lutetium orthoarsenate (P4/nbm) by DFT (LDA) (remark: doubtful: it includes the strain energy of another functional's geometry) => ΔEf -2.61 eV atom⁻¹
GaBNAs (P-6m2), under 1.5 GPa pressure by HSE06+D3 (remark: doubtful: two programs disagree under rev-vdW-DF2) => c lattice constant 6.783 Å
chalcostibite copper antimony disulphide, under 4 GPa pressure by DFT-PBEsol => cell volume per atom 18.9 A^3/atom [experiment: CuSbS2 (Pnma) at ambient pressure: volume 20.69 Å³/atom (diffraction)]
NaCaLaBr6 (P3), in the NaSrLaBr6 lattice by DFT-HSE06 => theoretical bandgap energy 5.11 eV
Ta4Ni5Ir3 (C2/m) by DFT-r2SCAN => average distance d_avg from Ir to the 12 nearest atoms 2.678 Å, average distance d_avg from Ni to the 12 nearest atoms 2.698 Å
GaAl4SbAs4 (Imm2), at 6 GPa by r²SCAN+D4 => theoretical bandgap energy 0.99 eV
AlGaSe5 (I-4), under 1 GPa pressure by HSE12s => theoretical minimum direct band gap 2.509 eV
Mg3Cu2 (P-3m1) by mBEEF => ΔEf -0.07 eV atom⁻¹
Ag2HgSnSTe3 (Cm) by CAM-B3LYP+SOC => theoretical minimum direct band gap 2.534 eV
Sb2Se2Te (R-3m), uniaxial [0001] strain of -3%, laterally clamped by rev-vdW-DF2 => elastic strain energy 4.121 meV per atom, uniaxial stress σ (positive in tension) -1.574 GPa
Sr3Zn3Bi2AsH3 (R3) by PET-OMAD-S (machine-learned potential) => cell volume per atom 20.5 A^3/atom
elemental selenium (Cmcm) by vdW-DF3-opt1 => cell volume per atom 28.1 A^3/atom [experiment: Se (P21/c): volume 29.81 Å³/atom (299 K, diffraction)]